DFT results

Crystal & Space group & System & Method & Remark & Result & measured \\
\hline
pyrite-type GeN₂ & - & - & DFT-r2SCAN & - & shear modulus 250 GPa; Young's modulus 574 GPa & - \\
Pb7Ni8SiI8O48 & P1 & - & DFT-HSE06 & - & volume 13.8 Å³/atom & - \\
GaAl7N8 & Cm & - & DFT-r2SCAN & - & net magnetic moment 0.00 μB/atom & - \\
tetragonal Ti₄CN₃ & I4/mmm & - & DFT-r2SCAN & - & formation energy -1.73 eV/atom & - \\
triclinic Rh₃BSb & P-1 & - & DFT-r2SCAN & - & calculated band gap 0.00 eV & - \\
monoclinic Zr₅N₂ & C2/c & (331) slab & DFT-r2SCAN & - & surface energy 2.08 J/m2 & - \\
orthorhombic LiGdO₂ & Pnma & neutral Li vacancy & DFT-r2SCAN & - & change of the net moment by a vacancy 0.22 μB & - \\
Zr6N5 & C2/m & dilute Bi solute & DFT-r2SCAN & - & heat of solution of Bi 5.92 eV; heat of solution of Bi at saturation 6.70 eV; change of volume by one atom of Bi 11.9 Å³ & - \\
CuGaOS & P21/c & interstitial Al & a hydrogen-like model (on r²SCAN's band mass) & a hydrogen-like estimate & defect's donor level, below the conduction-band bottom 0.03 eV & - \\
monoclinic Na₆LiBa₂ & C2/m & (13-1) slab & r²SCAN+rVV10 & - & surface energy 0.32 J/m2 & - \\
orthorhombic GeSiO₄ & Cmmm & - & DFT-r2SCAN & - & net magnetic moment 0.00 μB/atom & - \\
hexagonal CrRhAs & P-62m & - & DFT-r2SCAN & - & calculated band gap 0.00 eV & band gap 0 eV (a metal, no gap) \\
tetragonal zinc diarsenide (ZnAs₂) & P4₃2₁2 & - & DFT-HSE06 & - & calculated band gap 1.76 eV & ZnAs2 (P21/c): band gap 1.05 eV (a direct gap, at an unstated temperature, from exciton absorption spectra) \\
hexagonal Zr₅GeSb₃ & P6₃/mcm & - & r²SCAN+rVV10 & - & net magnetic moment 0.00 μB/atom & - \\
orthorhombic AlSiP₃ & Pnma & - & the study of doping limits (r²SCAN, against HSE06's band edges) & - & n-type doping limit below the conduction-band bottom -0.332 eV; p-type doping limit above the valence-band top -0.13 eV & - \\
MnCuAl2 & I4/mmm & (213) surface & DFT-r2SCAN & - & surface energy 1.41 J/m2 & - \\